Simulation summary

r2SCAN run on Na3WO3F3 (space group #146) finished: formation energy = -2.72 eV/atom
r2SCAN run on EuCu4P3 (space group #123) finished: net magnetic moment = 0.83 μB/atom
PBE run on U4Os7Ge6 (space group #229) finished: formation energy = -0.34 eV/atom
HSE06 run on Tl4TiO4 (space group #82) finished: theoretical band gap = 2.71 eV
r2SCAN run on Mg6Ti8Nb4N17 (space group #88), treated as non-magnetic finished: formation energy = -1.50 eV/atom
PBE run on Ca2Zr3Ni5Sb5 (space group #119) finished: energy above competing phases = 5 meV/atom
r2SCAN run on KFeTi2O6 (space group #71) finished: density = 3.54 g/cm³, energy above competing phases = 20 meV/atom, cohesive energy = 5.93 eV/atom
r2SCAN+rVV10 run on Hf4C3Br2 (space group #164) finished: density = 10.42 g/cm³, energy above competing phases = 54 meV/atom, cohesive energy = 7.09 eV/atom, states at Fermi level = 0.28 per eV per atom
r2SCAN+D4 run on AgBiSCl2 (space group #63) finished: volume = 23.9 Å³/atom; vs experiment: volume = 24.02 Å³/atom (diffraction)
PBEsol run on LiCaC2N (space group #36) finished: formation energy = -0.36 eV/atom
r2SCAN run on Mg15Ni2 (space group #139) finished: density = 2.27 g/cm³, cohesive energy = 2.08 eV/atom, states at Fermi level = 0.339 per eV per atom
r2SCAN+U run on TiVO4 (space group #8) finished: net magnetic moment = 0.17 μB/atom
r2SCAN+U run on Li3CoO4 (space group Cmmm) finished: net magnetic moment = 0.00 μB/atom
r2SCAN run on Mn2Ta2O9 (space group P1) (remark: the magnetic order is undecided) finished: largest atomic moment = 2.48 μB, magnetisation = 0.49 T, lead of parallel spins over the best other order = 0.0 meV per magnetic atom
r2SCAN run on Hg-1234 (Ba2Ca3Cu4HgO10) finished: formation energy = -1.93 eV/atom
r2SCAN+rVV10 run on LiFeScS3 (space group #161) finished: volume = 16.6 Å³/atom
r2SCAN+U run on CdNi2F7 (space group C2/c) finished: density = 4.51 g/cm³
r2SCAN run on (S4)(PF6)2 (space group #2) finished: density = 2.34 g/cm³, energy above competing phases = 5 meV/atom, cohesive energy = 3.72 eV/atom
r2SCAN run on TlPaF6 (space group #194) finished: volume = 29.1 Å³/atom
HSE06 run on CsIrO4 (space group C2/c) finished: theoretical least direct gap = 1.91 eV
HSEsol run on CaAl2Se4 (space group R-3m) finished: theoretical least direct gap = 1.65 eV, density = 3.79 g/cm³
r2SCAN run on Sm4Tl3Si2 (space group #65) finished: density = 9.09 g/cm³, energy above competing phases = 40 meV/atom, states at Fermi level = 0.46 per eV per atom
PBE run on MnBe4Zn (space group #216) finished: theoretical band gap = 0.00 eV
HSE06 run on FeSbO4 (iron(III) antimonate) (space group #65) finished: narrowing of the HSE06 gap on aligning the spins = 0.86 eV, HSE06 gap with parallel spins = 2.37 eV